DFT (PBEsol) gives SrLaAgSe3 (Cmcm) a lattice parameter a of 4.238 Å, a cell length b of 13.66 Å, a c-axis length of 10.99 Å, a density of 5.963 g/cm3 and a mean nearest-neighbour (NN) spacing of 2.755 Å.
DFT (r2SCAN) predicts that V3TaTi4C4 (R3m, #160) has a lattice parameter a of 5.970 Å, a c-axis length of 14.44 Å, a density of 6.407 g/cm3 and a mean nearest-neighbour (NN) spacing of 2.055 Å.
DFT (PBEsol) predicts that ordered Sn0.5Ge0.5Se2 (P-42c, #112) has a lattice parameter a of 5.840 Å, a c-axis length of 9.928 Å, a density of 4.976 g/cm3, a mean nearest-neighbour (NN) spacing of 2.405 Å and a mean Se–neighbor distance (2 nearest neighbors) of 2.468 Å.
DFT (r2SCAN) gives eta-Hf3N2 (R-3m, #166) (at 4.5 GPa) a lattice parameter a of 3.189 Å, a c-axis length of 23.16 Å, a density of 13.77 g/cm3, a mean nearest-neighbour (NN) spacing of 2.255 Å and a mean first-shell distance at the Hf site of 2.260 Å. When Hf3N2 (ε, R-3m) at ambient pressure is measured, a = 3.206, c = 23.26 Å (X-ray powder diffraction).
DFT (r2SCAN) predicts that ZrNiGe (P4/nmm) has a lattice parameter a of 3.840 Å, a c-axis length of 6.422 Å, a density of 7.805 g/cm3 and a mean nearest-neighbour (NN) spacing of 2.556 Å.
DFT (r2SCAN) gives ordered Ga0.8Al0.2P0.8As0.2 (I-4m2, #119) a lattice parameter a of 3.891 Å, a c-axis length of 27.46 Å, a density of 4.030 g/cm3 and a mean nearest-neighbour (NN) spacing of 2.375 Å.
DFT (r2SCAN) predicts that Ni2ZnCa2 (Immm, #71) (+0.8% biaxial strain in the (100) plane) has a lattice parameter a of 4.098 Å, a cell length b of 5.283 Å, a c-axis length of 8.814 Å, a density of 4.576 g/cm3, a mean nearest-neighbour (NN) spacing of 2.664 Å and a minimum first-shell distance around Zn of 2.457 Å.
hybrid DFT (HSE06) gives ZnCoSr2O2Se2 (P3m1, #156) (-1.5% uniaxial strain along [11-20]) (remark: not the ground state) a lattice parameter a of 4.028 Å, a c-axis length of 11.84 Å, a density of 4.937 g/cm3, a mean nearest-neighbour (NN) spacing of 2.166 Å, a minimum first-shell distance around Se of 2.482 Å and a distance from selenium to the furthest atom in its first coordination sphere of 2.516 Å.
DFT (r2SCAN) predicts that In6Ir (P4/mmm, #123) (-2% biaxial strain in the (001) plane) has a lattice parameter a of 4.497 Å, a c-axis length of 8.210 Å, a density of 8.812 g/cm3, a mean nearest-neighbour (NN) spacing of 2.872 Å, a minimum first-shell distance around In of 2.748 Å and a distance from indium to the furthest atom in its first coordination sphere of 3.381 Å.
hybrid DFT (HSE06) predicts that ordered Mg0.4Cd0.6S0.6Te0.4 (R3m, #160) (-0.8% uniaxial strain along [11-20]) has a lattice parameter a of 4.302 Å, a c-axis length of 53.05 Å, a density of 4.344 g/cm3, a mean nearest-neighbour (NN) spacing of 2.570 Å, a minimum first-shell distance around S of 2.447 Å and a distance from sulfur to the furthest atom in its first coordination sphere of 2.598 Å.
DFT (r2SCAN) predicts that BiNiTe (Pmn21, #31) has a lattice parameter a of 3.999 Å, a cell length b of 5.425 Å, a c-axis length of 6.454 Å, a density of 9.376 g/cm3 and a mean nearest-neighbour (NN) spacing of 2.610 Å.
DFT (r2SCAN) gives CsPbBiCl6 (P312) a lattice parameter a of 7.372 Å, a c-axis length of 7.537 Å, a density of 3.566 g/cm3 and a mean nearest-neighbour (NN) spacing of 2.837 Å.
DFT (r2SCAN) gives VRh (Cmmm) (-0.8% uniaxial strain along [001]) a lattice parameter a of 5.748 Å, a cell length b of 6.706 Å, a c-axis length of 2.766 Å, a density of 9.585 g/cm3, a mean nearest-neighbour (NN) spacing of 2.483 Å and a minimum first-shell distance around V of 2.338 Å.
DFT (r2SCAN) predicts that AuK3CsCl3 (Pm-3m, #221) (+1.5% biaxial strain in the (111) plane) has a lattice parameter a of 6.656 Å, a density of 3.120 g/cm3, a mean nearest-neighbour (NN) spacing of 3.328 Å, a minimum first-shell distance around Cl of 3.328 Å, a distance from chlorine to the furthest atom in its first coordination sphere of 3.328 Å and a strain perpendicular to the (111) plane of -1.811 %.
DFT (r2SCAN) predicts that wurtzite-derived Zn2PN3 (-1% biaxial strain in the (010) plane) has a lattice parameter a of 9.236 Å, a cell length b of 5.489 Å, a c-axis length of 4.882 Å, a density of 5.468 g/cm3, a mean nearest-neighbour (NN) spacing of 1.750 Å and a minimum first-shell distance around N of 1.609 Å. In the lab, Zn2PN3 (Cmc21) shows a = 9.378, b = 5.477, c = 4.924 Å (powder X-ray diffraction, on the paper's own axes).
DFT (r2SCAN) predicts that Rb4I3BrF4 (Amm2, #38) (+1% uniaxial strain along [001]) has a lattice parameter a of 5.832 Å, a cell length b of 5.831 Å, a c-axis length of 20.98 Å, a density of 4.089 g/cm3, a mean nearest-neighbour (NN) spacing of 2.650 Å and a minimum first-shell distance around F of 2.473 Å.
DFT (r2SCAN) predicts that ordered Cd0.5Zn0.5S0.75Te0.25 (R3m, #160) (-1% biaxial strain in the (0001) plane) has a lattice parameter a of 4.035 Å, a c-axis length of 41.13 Å, a density of 4.978 g/cm3, a mean nearest-neighbour (NN) spacing of 2.436 Å, a minimum first-shell distance around S of 2.320 Å and a distance from sulfur to the furthest atom in its first coordination sphere of 2.520 Å.
DFT (PBEsol) gives CoLi2Sr2O2S2 (I4/mmm, #139) (-0.75% uniaxial strain along [001]) a lattice parameter a of 3.819 Å, a c-axis length of 18.92 Å, a density of 4.141 g/cm3, a mean nearest-neighbour (NN) spacing of 2.276 Å, a minimum first-shell distance around O of 1.910 Å and a distance from oxygen to the furthest atom in its first coordination sphere of 1.910 Å.
DFT (r2SCAN) predicts that Ge5Si3 (Amm2) has a lattice parameter a of 3.946 Å, a cell length b of 7.887 Å, a c-axis length of 11.16 Å, a density of 4.280 g/cm3 and a mean nearest-neighbour (NN) spacing of 2.398 Å.
hybrid DFT (HSE06) gives SnCa3Se4 (P4/mmm, #123) (-0.8% biaxial strain in the (001) plane) a lattice parameter a of 4.184 Å, a c-axis length of 12.01 Å, a density of 4.383 g/cm3, a mean nearest-neighbour (NN) spacing of 2.959 Å, a minimum first-shell distance around Se of 2.959 Å and a distance from selenium to the furthest atom in its first coordination sphere of 3.025 Å.
hybrid DFT (HSE06) predicts that InIrHfMg (F-43m, #216) has a lattice parameter a of 4.637 Å, a cell length b of 4.638 Å, a c-axis length of 6.558 Å, a density of 12.01 g/cm3, a mean nearest-neighbour (NN) spacing of 2.840 Å and a mean Hf–neighbor distance (8 nearest neighbors) of 2.840 Å.
DFT (r2SCAN) predicts that AgKF2 (P63/mmc, #194) has a lattice parameter a of 3.521 Å, a c-axis length of 12.22 Å, a density of 4.681 g/cm3, a mean nearest-neighbour (NN) spacing of 2.524 Å, a minimum first-shell distance around F of 2.504 Å and a distance from fluorine to the furthest atom in its first coordination sphere of 2.925 Å.
DFT (r2SCAN) predicts that ordered Zr0.25Ti0.75Sb0.5P0.5 (P3m1, #156) has a lattice parameter a of 3.695 Å, a c-axis length of 12.74 Å, a density of 5.955 g/cm3 and a mean nearest-neighbour (NN) spacing of 2.568 Å.
hybrid DFT (HSE06) gives AlAg2BO4 (I-4, #82) a lattice parameter a of 4.839 Å, a c-axis length of 7.446 Å, a density of 6.049 g/cm3 and a mean nearest-neighbour (NN) spacing of 1.752 Å.
HSE06+D3 predicts that chlorine monofluoride (P21/c, #14) (at 6 GPa) has a lattice parameter a of 5.884 Å, a cell length b of 3.692 Å, a c-axis length of 5.821 Å, a density of 2.946 g/cm3, a mean nearest-neighbour (NN) spacing of 1.626 Å and a minimum first-shell distance around Cl of 1.626 Å.
DFT (PBEsol) predicts that ordered Sc0.75Al0.25N (R-3m, #166) has a lattice parameter a of 3.097 Å, a c-axis length of 30.16 Å, a density of 4.333 g/cm3 and a mean nearest-neighbour (NN) spacing of 2.174 Å.
DFT (r2SCAN) gives ordered Ga0.25Al0.75As (P-43m, #215) a lattice parameter a of 5.675 Å, a density of 4.091 g/cm3 and a mean nearest-neighbour (NN) spacing of 2.457 Å.
DFT (r2SCAN) predicts that In3P2As (P3m1, #156) has a lattice parameter a of 4.223 Å, a c-axis length of 10.35 Å, a density of 5.001 g/cm3 and a mean nearest-neighbour (NN) spacing of 2.570 Å.
DFT (r2SCAN) gives ordered Hg0.4Zn0.6S0.6Se0.4 (R3m, #160) a lattice parameter a of 3.991 Å, a c-axis length of 50.40 Å, a density of 6.099 g/cm3 and a mean nearest-neighbour (NN) spacing of 2.418 Å.
DFT (PBEsol) predicts that NiAl3 (P-1) has a lattice parameter a of 2.767 Å, a cell length b of 4.609 Å, a c-axis length of 4.681 Å, a density of 4.168 g/cm3, a mean nearest-neighbour (NN) spacing of 2.557 Å and a mean Ni–neighbor distance (12 nearest neighbors) of 2.675 Å. Experiment gives NiAl3 (ε, Pnma) a density of 3.95 g/cm³.
DFT (r2SCAN) predicts that TiVCN (R3m, #160) (at 5 GPa) has a lattice parameter a of 2.947 Å, a c-axis length of 14.52 Å, a density of 5.691 g/cm3, a mean nearest-neighbour (NN) spacing of 2.072 Å, a minimum first-shell distance around C of 2.047 Å and a distance from carbon to the furthest atom in its first coordination sphere of 2.095 Å.
DFT (r2SCAN) predicts that Zn4FeMn (P4/mmm, #123) has a lattice parameter a of 2.711 Å, a c-axis length of 11.12 Å, a density of 7.569 g/cm3, a mean nearest-neighbour (NN) spacing of 2.653 Å, a minimum first-shell distance around Mn of 2.698 Å and a distance from manganese to the furthest atom in its first coordination sphere of 2.711 Å.